- Nb6SbAl (space group Pm-3): HSE computed band-gap energy 0.00 eV
- chalcopyrite CuGaS2, uniaxial strain ∥ [110]: -1%: HSE mean ε_trans 0.283 %
- PdInSn (space group P42/mmc): HISS mean atomic volume 21.9 Å³/atom
- ordered W0.5Mo0.5TiC2 (space group R3m): r²SCAN ΔE_f -0.51 eV atom⁻¹
- Mg2AsN3 (space group Cmc21): PET-MAD-S 1.6 (machine-learned potential) mean atomic volume 12.0 Å³/atom
- Pb3GeO8 (space group R-3): HSE computed band-gap energy 0.41 eV
- NbPtAl2 (space group P4/mmm), uniaxial strain ∥ [001]: +0.75%: SevenNet-l3i5 (machine-learned potential) (remark: without LO-TO splitting) top zone-centre optical mode 363 cm^-1
- In5NAs4 (space group Imm2): vdW-DF-C09 electronic DOS in a window of about ±0.4 eV centered on the Fermi energy 0.065 states/eV per atom
- Ag2ScGaSSe3 (space group P1): r²SCAN-L (remark: doubtful) hole effective mass (harmonic mean over directions) 1.144 m_0
- Ca2Pt3Si (space group R-3m): GGA-PBEsol electron-phonon resistivity at 300 K 20.7 uOhm cm
- RhCu7 (space group P4/mmm): r²SCAN+SOC computed band-gap energy 0.00 eV
- HfOsIrAl (space group F-43m): GGA-PBEsol stiffness matrix element C44 134.4 GPa, ν_H 0.274, isotropic aggregate V_P 5.139 km/s, transverse acoustic velocity v_T in polycrystalline form 2.869 km/s, Θ_D (elastic) 384.1 K
- BaCaZnSn (space group F-43m): GGA-PBEsol ΔE_f -0.47 eV atom⁻¹
- MgZr3 (space group P63/mmc): PET-OMAD-S (machine-learned potential) ΔE_f 0.02 eV atom⁻¹
- Mg2Er (space group Fd-3m): GGA-PBEsol mean atomic volume 26.0 Å³/atom; vs observed: Mg2Er (P63/mmc): volume 25.20 Å³/atom (diffraction)
- K2HfCl4Br2 (space group I4/m), in the Rb2HfCl4Br2 lattice: evGW0@r²SCAN computed lowest direct bandgap 7.112 eV
- NiAu2Zn3 (space group P4/mmm): optPBE-vdW (remark: without LO-TO splitting) top zone-centre optical mode 195 cm^-1
- HfZr2Ni3 (space group P4/mmm): HSEsol mean atomic volume 15.7 Å³/atom
- ordered Zr0.75Ti0.25S2 (space group R-3m): HSE computed band-gap energy 0.84 eV
- CaCdAsH (space group P63mc), ε = +1.5% along [11-20], all other strain components zero: r²SCAN+D3(BJ) static dielectric constant 15.6
- GdRu2 (space group Fd-3m), on the lattice of GdFe2: GGA-PBEsol lowest zone-centre optic mode frequency (negative when imaginary) 100.8 cm^-1
- PdTl2Cl6 (space group Fm-3m): SevenNet-l3i5 (machine-learned potential) (remark: without LO-TO splitting) top zone-centre optical mode 296 cm^-1
- Sr2PdIn3 (space group Cm): r²SCAN+SOC electronic DOS in a window of about ±0.2 eV centered on the Fermi energy 0.335 states/eV per atom
- AgTl2TaO4 (space group Cm): TPSSh computed lowest direct bandgap 3.202 eV
- CuGaSn (space group Fmmm): r²SCAN unit cell dimension a 5.262 Å, cell parameter along the b axis 8.997 Å, cell length c 9.085 Å, ρ 7.782 g/cm3, avg. NN distance r_NN 2.703 Å
- InGaPSb (space group Pmm2): HSE (remark: without LO-TO splitting) top zone-centre optical mode 323 cm^-1
- RbKCsTiOF5 (space group Imm2): DD-r²SCANH+SOC computed band-gap energy 9.31 eV
- MgLaAgSi2 (space group I-4m2): GGA-PBEsol (remark: doubtful) Drude plasma energy ħω_p averaged over directions 3.557 eV, bare in-plane plasma frequency ω_p,ab 3.286 eV
- HfThSi2O8 (space group I-4m2): MS1 hole effective mass (harmonic mean over directions) 1.223 m_0, formation energy referenced to the I41/amd phases of ThSiO4 and HfSiO4 68.20 meV/atom
- Sc2O2S (space group P-3m1), uniaxial strain ∥ [0001]: -4.5%: G0W0+BSE refractive index at λ = 589 nm from the Bethe–Salpeter equation 2.374
- AuZrAsO5 (space group C2/c): GGA-PBEsol ΔE_f -1.70 eV atom⁻¹
- ordered Ge0.5Sn0.5O2 (space group Cc): r²SCAN (remark: without LO-TO splitting) top zone-centre optical mode 937 cm^-1